First-principles data

Crystal, Space group, Case, Functional, Result, experiment
rhombohedral Si₃N₂H₃Cl₁₁, "R3, No. 146", -, r²SCAN+D4, V/N 27.2 Å³ per atom, -
NbNiB2, Pnma, -, r2SCAN, theoretical density 7.52 g/cc; signed distance to the hull of all other phases (positive above) -51 meV atom⁻¹; atomization energy per atom 6.54 eV per atom; DOS(EF) 0.23 per eV per atom, -
NaZnSb, P4/nmm, -, r2SCAN, theoretical density 4.80 g/cc; signed distance to the hull of all other phases (positive above) 9 meV atom⁻¹; atomization energy per atom 2.11 eV per atom, -
triclinic FeH₃BO₄, "P1̄, No. 2", -, r²SCAN+U+rVV10, enthalpy of formation -1.62 eV per atom, -
Mg(ClO4)2, I-4m2, compare: mixture, LDA, volume in the local-density approximation 11.02 Å³ per atom; formation energy in the local density approximation -0.767 eV per atom, "Mg(ClO4)2 (P21/c): formation enthalpy -590.5 kJ/mol, or -0.5564 eV/atom (298 K); Mg(ClO4)2 (P21/c): volume 12.82 Å³/atom (296 K, diffraction)"
monoclinic CoNiLu₂O₆, "P2₁/c, No. 14", -, HSE06, largest atomic magnetic moment 1.64 μB; magnetization 0.34 T; min(E_non-FM) − EFM 22 meV per magnetic atom, -
cubic RhAsS, "P2₁3, No. 198", -, r²SCAN+rVV10, enthalpy of formation -0.76 eV per atom, -
Sr2FeO2(BO3), Ima2, -, r²SCAN+U, computed Eg (direct) 2.23 eV, -